Task: estimate the HSE06+D4 result for a 2D sheet of Bi2Te3.
Answer: ionization potential 5.82 eV

Q: What does DFT-PBEsol give for Sc2In2Al3N7 (R3m) (-3% (0001) biaxial strain)?
A: The hole mass (harmonic mean over directions) is 0.599 m_e, the energy relative to the unstrained cell is 32.65 meV/atom and the mean in-plane stress, positive in tension is -17.48 GPa.

Task: estimate the PET-OMat-S (machine-learned potential) result for ordered CoNiSi0.5Ge0.5 (Pm).
Answer: formation energy -0.36 eV/atom

Q: What does DFT-HSE06 give for ScAl5N6 (C2/m) (uniaxial strain ∥ [010]: -1%)?
A: The theoretical smallest direct gap is 4.712 eV.

Q: What does rSCAN give for La2Ir2Ga3Sb3 (Cm) (+2% biaxial strain parallel to (001), zero out-of-plane strain)?
A: The density of states within about 0.2 eV of the Fermi level is 0.325 states/eV per atom.

Task: estimate the DFT-PBEsol result for EuTe (Fm-3m).
Answer: formation energy -1.70 eV/atom
Experimentally, it has a formation enthalpy of -389.9 kJ/mol.

Q: What does PET-OMat-S (machine-learned potential) give for MnFe2Pd4Ni5 (P4mm) (-1.2% biaxial strain in the (110) plane)?
A: The energy relative to the unstrained cell is 2.936 meV/atom and the mean in-plane stress, positive in tension is -2.983 GPa.

Task: estimate the mBJ result for ordered InAl0.5Ga0.5Se3 (P1) (remark: doubtful).
Answer: hole mass (harmonic mean over directions) 0.745 m_e

Q: What does DFT-PBEsol give for MnO2 (I4_1/amd) (remark: not the ground state)?
A: The formation energy is -1.69 eV/atom.
Experiment gives MnO2 (P42/mnm) a formation enthalpy of -520 kJ/mol (298 K, Kubaschewski thermochemical tables).

Q: What does DFT-PBEsol give for Y2Sc2InN5 (I4/mmm) (-2.4% biaxial strain parallel to (001), zero out-of-plane strain)?
A: The mean distance to the nearest neighbour is 2.266 Å, the shortest distance from Y to its first shell of neighbours is 2.295 Å and the longest distance from Y to its first shell of neighbours is 2.502 Å.

Task: estimate the DFT (LDA) result for TaMo7 (C2/m).
Answer: density of states within about 0.2 eV of the Fermi level 0.554 states/eV per atom

Task: estimate the DFT-PBE result for In2GaAlO6 (P-6m2).
Answer: electron effective mass 0.24 m_e

Q: What does DFT-PBEsol give for CsPbBr2I (P4/mmm) (-0.8% biaxial strain in the (100) plane)?
A: The energy relative to the unstrained cell is 1.007 meV/atom and the mean in-plane stress, positive in tension is -0.432 GPa.

Q: What does PBEsol+U give for KCoO2 (I-4) (+1.5% biaxial strain parallel to (001), zero out-of-plane strain)?
A: The magnetic moment is 0.00 μB/atom.

Task: estimate the DFT-PBEsol result for ordered NiSi0.25Ge0.75 (Pm) (under an applied pressure of 1.5 GPa).
Answer: volume 12.7 Å³/atom

Task: estimate the DFT-PBE result for Sc2Ni2Sn (P4/mbm) (uniaxial strain ∥ [001]: -0.75%).
Answer: volume 17.2 Å³/atom
As measured, unstrained Sc2Ni2Sn (P4/mbm) has a volume of 17.00 Å³/atom (diffraction).

Q: What does DFT-PBE give for Sb2AsPO10 (C2) (uniaxial strain ∥ [001]: -1.5%)?
A: The volume is 13.3 Å³/atom.

Task: estimate the DFT-PBEsol result for Ni3Al4 (C2/m) (uniaxial strain ∥ [100]: -0.8%).
Answer: density of states within about 0.2 eV of the Fermi level 0.488 states/eV per atom, energy relative to the unstrained cell 0.057 meV/atom and uniaxial stress, positive in tension -0.259 GPa

Task: estimate the DFT-r2SCAN result for gamma-Ge3N4 (Fd-3m) (-0.75% (001) biaxial strain).
Answer: volume 9.8 Å³/atom

Task: estimate the DFT-PBE result for TiSO5 (Pnma).
Answer: volume 14.1 Å³/atom
Experimentally, it has a volume of 12.95 Å³/atom (298 K, diffraction).

Task: estimate the DFT (LDA) result for GaSc3O6 (R-3) (under an applied pressure of 3 GPa).
Answer: theoretical smallest direct gap 4.305 eV

Task: estimate the PBE+D3 result for Si2GeO6 (C222) (-2.4% (001) biaxial strain).
Answer: theoretical smallest direct gap 4.524 eV

Q: What does DFT-PBEsol give for Ga2NP (P3m1) (uniaxially strained by +2.4% along [0001], zero transverse strain)?
A: The lowest optical phonon at the zone centre (negative if imaginary) is 93.73 cm⁻¹.

Q: What does DFT-PBE give for TiSi2O6 (C2)?
A: The lattice constant a is 9.460 Å, the lattice constant b is 5.043 Å, the lattice constant c is 5.757 Å, the density is 2.419 g/cm³, the mean distance to the nearest neighbour is 1.651 Å and the β of the conventional cell is 91.18 °.